DFT results

At the r2SCAN level, an O atom (bonded to 1 In and 2 Ga at 1.80 to 2.12 Å) in amorphous In-Ga-Zn-O (In:Ga:Zn = 1:2:1) (quenched sample no. 2, free of defects) (remark: such values missed their lab check; a learned potential made the glass) shows a quadrupole coupling C_Q of ¹⁷O of 4.38 MHz and a field-gradient asymmetry η of 0.84. According to LAK + Boltzmann transport with a constant relaxation time, SnIrHf [P-62m, hexagonal] (structure optimized with r2SCAN) (remark: the same calculation in r2SCAN missed its lab check on Hall coefficients for a constant mean free path; so anisotropic that a polycrystal's value can lie far from the mean; numerically unsure, as it hardly conducts in one direction) has an ordinary weak-field Hall coefficient at 295 K (negative if electron-like) (field along a) of 9.99 ×10⁻¹⁰ m³/C, an ordinary weak-field Hall coefficient at 295 K (negative if electron-like) (field along c) of -2.92 ×10⁻¹⁰ m³/C and an ordinary weak-field Hall coefficient at 295 K (negative if electron-like) (averaged over directions) of 5.69 ×10⁻¹⁰ m³/C. At the TASK level, As on Ga's site with added H near the interface of Al2O3 on As-terminated In0.5Ga0.5As(001) (interface 1 (Al2O3 on the upper As-terminated In0.5Ga0.5As(001) face), 8.3 Å into the In0.5Ga0.5As) (remark: one site in one model; the passivant doesn't stay bonded at the defect; the same calculation in HSE06 missed its lab check) shows a transition level above valence band of In0.5Ga0.5As (+1/-1) of 0.69 eV. At the LAK + Boltzmann transport with a constant mean free path level, GaBaGe [P63/mmc, hexagonal] (structure optimized with r2SCAN) (remark: the same calculation in r2SCAN missed its lab check; a component's sign depends on the scattering that is assumed) shows an ordinary weak-field Hall coefficient at 295 K (negative if electron-like) (field along a) of -2.24 ×10⁻¹⁰ m³/C, an ordinary weak-field Hall coefficient at 295 K (negative if electron-like) (field along c) of -3.94 ×10⁻¹⁰ m³/C and an ordinary weak-field Hall coefficient at 295 K (negative if electron-like) (averaged over directions) of -2.81 ×10⁻¹⁰ m³/C. At the ωB97M-V//PBE0-D3(BJ) level, the gas-phase reaction YCp3(NH2Me) → YCp3 + MeNH2 (remark: not checked against measurements) shows a bond dissociation enthalpy at 298 K of 84.9 kJ/mol, a Gibbs energy of reaction at 298 K and 1 bar of 39 kJ/mol, a Gibbs energy of reaction at 500 K and 1 bar of 8 kJ/mol and a Gibbs energy of reaction at 700 K and 1 bar of -22 kJ/mol. At the r²SCAN with semicore states level, a Zn atom (bonded to 4 O at 1.93 to 2.11 Å) in low-density a-InGaZnO4 (ρ = 5.53 g/cm³) (quenched sample no. 6, free of defects) (remark: such values missed their lab check; a learned potential made the glass) shows a quadrupole coupling C_Q of ⁶⁷Zn of 26.1 MHz. At the HSE06 level, a Si dangling bond (backed by three Si, a centre of the Pb family) with added F near the interface of SiO2 on strained Si0.75Ge0.25(110), lattice-matched in-plane to Si (1.0 Å from interface 1 on the Si0.75Ge0.25 side) (remark: one site in one model; the site was built around H, so may be tight; a lower structure may be missing; not checked against measurements) shows a binding energy (positive if bound) relative to a free F atom (charge 0 before and after) of 5.61 eV, a binding energy (positive if bound) relative to a free F atom (Fermi level at the VBM of Si0.75Ge0.25) of 5.61 eV, a binding energy (positive if bound) relative to a free F atom (Fermi level at mid-gap of Si0.75Ge0.25) of 5.61 eV and a binding energy (positive if bound) relative to a free F atom (Fermi level at the CBM of Si0.75Ge0.25) of 5.36 eV. At the r²SCAN+rVV10 level, a free-standing (-111) film of 6 cation layers cut from monoclinic (P21/c) HfO2 (bare, doped with 1 Ba for Hf and 1 O vacancy per 44 Å² cell, dopants in the second cation layer) (remark: this method missed its lab check) shows a segregation energy from the film's middle (negative if favorable) of -0.432 eV per Ba. At the transition-state theory on optB88-vdW//r²SCAN+rVV10 level, the reaction Hf(NMe2)4 → C8H23HfN4* + H* (by C-H scission; Hf(NMe2)4 = tetrakis(dimethylamido)hafnium) at a full inhibitor layer of pyrrole (bound by pyrrole → C4H4N* + ½ H2; 4.0 per nm²) on clean Cu(111) surface (A = 1.48 nm², P = 10 Pa) (remark: not checked against measurements; the inhibitors move aside, over an unknown barrier; with estimated vibrations) shows a Arrhenius activation energy of the reaction from the adsorbed state (250 °C) of 0.86 eV, a log10 of the rate constant of the reaction from the adsorbed state in s⁻¹ (250 °C) of 1.7, a log10 of the reverse rate constant in s⁻¹ (250 °C) of 9.2 and a log10 of the reaction probability per collision (250 °C) of -8.3. According to scalar-relativistic r²SCAN, the isolated neutral C–Ti diatomic system (lowest-energy state found, μ > 0 for Ti(δ+) polarity) has a dipole moment (0.8 Å apart) of -2.43 D, a dipole moment (0.9 Å apart) of 1.70 D, a dipole moment (1 Å apart) of 0.88 D, a dipole moment (1.1 Å apart) of 2.81 D, a dipole moment (1.2 Å apart) of 4.27 D and a dipole moment (1.3 Å apart) of 5.07 D. At the PW6B95-D3(BJ)//ωB97X-D3(BJ) level, the gas-phase silylation MoH2Cp2 + SiH4 → MoH(SiH3)Cp2 + H2 (remark: not checked against measurements) shows an activation enthalpy at 298 K (from separated reactants, singlet path) of 182.6 kJ/mol. According to r²SCAN on r²SCAN+rVV10 geometries, a surface O atom (bonded to 3 Hf, and to Hf of the adsorbate; 1.1 Å below the adsorbate-free surface's top heavy atom) beside the adsorbed product of the step O-HfBr3* + H2O → O-HfBr2(OH)* + HBr (earlier: HfBr4 binds at O-H and loses Br as HBr) on hydroxylated monoclinic HfO2(-111), with 2.3 terminal OH and 2.3 bridging OH per nm² (coverage 0.76 per nm²) (remark: the product may have lower forms) has a Bader charge of O (ground state) of -1.35 e and a Bader charge of O (with the core hole, counting its charge) of -0.83 e. At the LAK on r²SCAN geometries level, a Zn atom (neighbours O at 1.99, 2.00, 2.02, 2.26 and 2.35 Å; nearest metal Ga at 2.87 Å; 4.2 Å from the defect) at an O vacancy (charge +1; the missing O was bonded to 1 Ga and 2 Zn; nearest metals Ga at 1.5 Å, Zn at 2.1 Å, Zn at 2.2 Å, Ga at 2.9 Å and Ga at 3.2 Å) in amorphous Ga-Zn oxide (Ga:Zn = 1:1) (remark: a learned potential made the glass; this form is never the stable one in HSE06) shows a net s spin on the atom (in its PAW sphere) of 0.002 electrons, a net p spin on the atom (in its PAW sphere) of 0.001 electrons and a net d spin on the atom (in its PAW sphere) of 0.002 electrons. According to r2SCAN, Co-substituted Pbca Hf0.5Zr0.5O2 (antipolar orthorhombic), Co/(all cations) = 9.38%, compensating O vacancy site fraction = 4.69% (zero stress, one Zr15Hf14Co3O61 special quasirandom structure (SQS)) (remark: not checked against measurements) has a shortest edge of the pseudocubic cell of 5.041 Å, a middle edge of the pseudocubic cell of 5.115 Å and a longest edge of the pseudocubic cell of 5.199 Å. At the rev-vdW-DF2 level, Pt8Al21 [I41/a] shows an energy of formation of -0.76 eV/atom. As measured, it has a formation enthalpy of -2088 kJ/mol, or -0.7462 eV/atom (quoted from the de Boer and Pretorius compilations). According to r2SCAN, interstitial Ru in wurtzite GaN [P63mc] (net spin 1 μB at charge +1 and 0 μB at charge 0, in a metastable form at charge 0) (remark: one charge is never the lowest (negative U); one charge would lose its carrier to a band; from an extrapolated curve; such barriers missed their lab check, and real ones can be far lower) has a Marcus capture barrier (electron capture at charge +1) of 0.37 eV, a classical capture barrier from the configuration-coordinate curves (hole capture at charge 0) of 0.79 eV and a Marcus capture barrier (hole capture at charge 0) of 0.49 eV. According to r2SCAN, an O atom (bonded to 2 In, 1 Ga and 1 Zn; 3.45 Å from the defect) at an O vacancy (charge 0; the missing O was bonded to 2 In and 2 Zn; nearest metals Zn at 1.7 Å, In at 1.8 Å, In at 2.5 Å, Zn at 2.6 Å and Zn at 3.5 Å) in amorphous In-Ga-Zn-O (In:Ga:Zn = 1:1:2) (remark: such values missed their lab check; a learned potential made the glass) has a quadrupole coupling C_Q of ¹⁷O of -2.01 MHz and a field-gradient asymmetry η of 0.56. According to r²SCAN+rVV10, F-covered cubic TaN(100) at a coverage of 7.8 F atoms/nm², starting from the clean surface (in-plane supercell area: 0.77 nm2) (remark: r2SCAN+rVV10's magnetism here may be an artefact; the starting surface has a lower form) has a mean Bader charge (added F bonded to 1 Ta) of -0.64 e and a mean F-Ta bond length (added F bonded to 1 Ta) of 1.872 Å. According to optB88-vdW//rev-vdW-DF2, the reaction TiF4(g) + 8 SiH3Cl(g) → TiSi2(s) + 4 SiCl2(g) + 2 SiF2(g) + 12 H2(g) (remark: this method missed its lab check, putting depositions too far uphill) has an electronic reaction energy of 7.19 eV, a reaction free energy with each gas at 1 bar (200 °C) of 1.34 eV, a reaction free energy with each gas at 1 bar (300 °C) of 0.26 eV and a reaction free energy with each gas at 1 bar (400 °C) of -0.84 eV. According to transition-state theory on r²SCAN+rVV10, one Kr atom in methyl-terminated OSG (SiCOH) with Me/Si ≈ 0.67 (Si27C18O45H54 cell) (remark: not checked against measurements; the glass is a bond-switching model; uncertain by an order of magnitude or more; a real film may be far more permeable; in some cells one of the path's saddles is unconfirmed, so the barrier may be too low) has a log10 of the permeability in mol/(m s Pa) (dilute gas, 25 °C, median over 5 cells) of -18.5, a log10 of the permeability in mol/(m s Pa) (dilute gas, 200 °C, median over 5 cells) of -16.8 and a log10 of the permeability in mol/(m s Pa) (dilute gas, 400 °C, median over 5 cells) of -15.9. At the optB88-vdW//r²SCAN+rVV10 level, acetylacetone (enol) adsorbed on AlN(0001), with NH2 on three in four of the top Al atoms and NH3 on the rest (1.00 nm² cell) (remark: not checked against measurements; the polar slab has an unscreened field) shows a molecular adsorption energy (negative if bound) of -0.71 eV. According to HSE06, S(N) in cubic boron nitride (using elemental reference phases for the atomic chemical potentials) (remark: not checked against measurements) has a formation energy with Fermi level in mid gap of 5.82 eV, a most stable charge with Fermi level in mid gap of 1 e and a formation energy with Fermi level at valence band top (charge +1) of 2.92 eV. According to harmonic transition-state theory on optB88-vdW//rev-vdW-DF2, the reaction CHOH* → COH* + H* on Si-terminated tetragonal MoSi2(112) (remark: the same calculation in rev-vdW-DF2 missed its lab check on barriers; the surface itself rearranges) has a log10 of the forward rate constant in s⁻¹ (200 °C) of 2.5, a log10 of the forward rate constant in s⁻¹ (300 °C) of 4.4 and a log10 of the forward rate constant in s⁻¹ (400 °C) of 5.7. According to ωB97M-V//ωB97X-D3(BJ), the gas-phase dissociative electron attachment e⁻ + ZnCl2(NCMe) → ZnCl(NCMe) + Cl⁻ (NCMe: acetonitrile) (remark: not checked against measurements) has a thermochemical threshold energy at 0 K of 1.02 eV.